DFT results

| Formula | Symmetry | experimental value | Theory | Formation energy [eV per atom] |
|---|---|---|---|---|
| spinel CdCr2S4 | Fd-3m, #227 | - | optB88-vdW | -0.80 |
| spinel CuV2S4 | - | - | revPBE+D3 | -0.80 |
| K3SmAs2S8 | C2/c, #15 | - | optB88-vdW | -1.01 |
| Ti3GeC2 MAX phase | - | - | r2SCAN-L | -0.91 |
| zinc blende MnS | - | formation enthalpy -47.6 kcal/mol (β, sphalerite, 298 K) | revTPSS | -0.60 |
| SbTeI | C2/m, #12 | formation enthalpy -55.9 kJ/mol (at 298 K, by electromotive force measurements) | r2SCAN+D4 | -0.26 |
| vacancy-ordered double perovskite Cs2SnBr6 | - | - | vdW-DF2 | -1.30 |
| orpiment (As2S3) | - | formation enthalpy -91.6 kJ/mol (orpiment, 298.15 K) | PBE+D3 | -0.14 |
| Cs2Cd3Te4 | Ibam | - | GGA-PBE | -0.73 |
| CsYHgSe3 | Cmcm | - | revTPSS | -1.33 |
| Ta5Ge3 | I4/mcm | - | GGA-PBEsol | -0.43 |
| gallium tin sulfide Ga4SnS7 | Pc, #7 | - | optB88-vdW | -0.71 |
| α-MoO3 | - | formation enthalpy -755.3 kJ/mol (298 K) | r²SCAN | -2.04 |
| calcite (CaCO3) | - | formation enthalpy -1206.9 kJ/mol, or -2.5018 eV/atom (calcite, 298 K) | r2SCAN0 | -2.47 |
| thallium mercury sulfide Tl2Hg3S4 | C2/c, #15 | - | MS2 | -0.21 |
| Tl2Hg3Te4 | C2/c | - | r²SCAN | -0.26 |